First-principles data

Compound & Space group & System & Theory & Remark & Result & measured \\
\hline
Ga1 S2 Se4 Y3 & P1, triclinic & - & MACE-MPA-0 (machine-learned potential) & - & bulk modulus B 52 GPa & - \\
intermetallic RhCoPt$_2$ (11$\bar{2}$0) surface & R$\bar{3}$m, rhombohedral & 8.1 Å thick film & GGA-PBEsol & - & mean density of states in a window of roughly ±0.2 eV centred on E$_F$ 1.539 states/eV per atom; spin polarization P close to the Fermi level -15.47 %; maximum local spin moment 2.070 μ_B & - \\
C1 Ge6 Si7 & R3, rhombohedral & point defect O$_\text{i}^{0}$, 28 atoms/cell & WC & doubtful & calculated largest gap near E$_F$ 0.519 eV & - \\
KZrF$_5$ (potassium zirconium fluoride) & Immm, orthorhombic & - & GGA-PBEsol & - & cell volume per atom 20 Å³ per atom & KZrF5 (P-1): volume = 13.64 Å³/atom (293 K, diffraction) \\
Mo1 S1 Se3 W1 & P2$_1$/m, monoclinic & two-dimensional crystal, 2 layers thick & rVV10 & - & ionization potential (IP) 5.0 eV & - \\
intermetallic Co$_2$CuSn$_4$ & R$\bar{3}$m, rhombohedral & - & vdW-DF-C09 & doubtful: it includes the strain energy of another functional's geometry & formation energy 0.0 eV atom⁻¹ & - \\
LiSr2SiO4F & P21/m & Sn substituting for Si, 1 in 4 & HSE06 hybrid DFT & doubtful: it includes the strain energy of another functional's geometry & energy of substitution 6.5 eV & - \\
TiGe (titanium germanide) & Cmcm, orthorhombic & (001) slab, 16.5 Å thick film & r2SCAN meta-GGA & - & mean distance to the closest neighbouring atom 2.561 Å; slab thickness between the outermost nuclei 15.11 Å; closest atom–atom distance 2.526 Å & - \\
Pt4Pd3 & Immm & (010) surface, 9.8 Å film & GGA-PBEsol & - & E$_{vac}$ − E$_F$ 5.6 eV & - \\
InGaAl2P4 & I-42m & Sn_{Al}, 1-in-16 replacement & GGA-PBEsol & doubtful & energy of substitution 2.0 eV & - \\
Ca6Ag16N & Im-3m & - & HSE06 hybrid DFT & - & mean density of states in a window of roughly ±0.4 eV centred on E$_F$ 0.311 states/eV per atom & - \\
bcc vanadium metal & - & - & r2SCAN meta-GGA & - & cell volume per atom 13 Å³ per atom & volume = 13.83 Å³/atom (298 K, diffraction) \\
In2 N1 O2 P1 Zn2 & Pm, monoclinic & - & r2SCAN meta-GGA & - & mean density of states in a window of roughly ±0.4 eV centred on E$_F$ 0.064 states/eV per atom; excess enthalpy over a mechanical mixture of Pmc21 ZnInNO and Pmc21 ZnInPO 67.59 meV per atom & - \\
As1 P3 S2 Te4 & Cm, monoclinic & - & r2SCAN+D3(BJ) & - & harmonic average of the effective mass of holes over crystal directions 0.438 m_0; highest zone-center phonon frequency of the computed cell 494.4 cm^-1 & - \\
Hf4GaC2Se & P-6m2 & Si substituting for Ga, 1 in 4 & HSE06 hybrid DFT & - & mean density of states in a window of roughly ±0.4 eV centred on E$_F$ 0.201 states/eV per atom & - \\
GdCuO$_3$ (gadolinium copper oxide) & Pnma, orthorhombic & (100) slab, 12.5 Å thick film & r2SCAN meta-GGA & - & ionization potential (IP) 5.8 eV & - \\